Computed values

Q: What does PBE+D3(BJ) give for trigonal Hf₂TiS₆ [P3̄m1] ((0001)-plane biaxial strain: +0.8%)?
A: The a-axis length is 3.558 Å, the cell parameter along the c axis is 16.97 Å, the crystallographic density D_x is 5.330 g/cm^3, the mean nearest-neighbour (NN) spacing is 2.503 Å, the shortest center-to-vertex distance in the Ti coordination polyhedron is 2.455 Å and the maximum first-shell bond length around titanium is 2.455 Å.

Task: estimate the DFT (PBE) result for zinc-blende mercury(II) selenide [F4̄3m].
Answer: mean atomic volume 31 A^3/atom
As measured, it has a volume of 28.15 Å³/atom (diffraction).

Task: estimate the DFT (PBEsol) result for paraelectric LiNbO3 [R-3c] (+3% uniaxial strain along [1-100], other dimensions held).
Answer: mean nearest-neighbour (NN) spacing 1.990 Å, shortest center-to-vertex distance in the Nb coordination polyhedron 1.978 Å and maximum first-shell bond length around niobium 2.001 Å

Task: estimate the PBE+D3(BJ) result for monoclinic zirconium chloride [P2/c] (pressure: 2 GPa).
Answer: electron effective mass 2.25 m_0

Q: What does PW91 give for monoclinic Ir₂Ni₂GeSi₃ [Pm]?
A: The E_form is -0.5 eV per atom.

Q: What does DFT (PBEsol) give for cubic manganese diselenide [Pa3̄]?
A: The mean atomic volume is 16 A^3/atom.

Task: estimate the SCAN result for tetragonal Cu₂ZnTiSe₄ [I4̄2m].
Answer: electron effective mass 1.17 m_0

Task: estimate the DFT (PBEsol) result for trigonal ordered In₀.₅Ga₀.₅Sb [P3m1] (uniaxially strained by -4.5% along [0001]).
Answer: theoretical bandgap energy 0.0 eV
As measured, unstrained In0.5Ga0.5Sb (alloy, F-43m) has a band gap of 0.34 eV.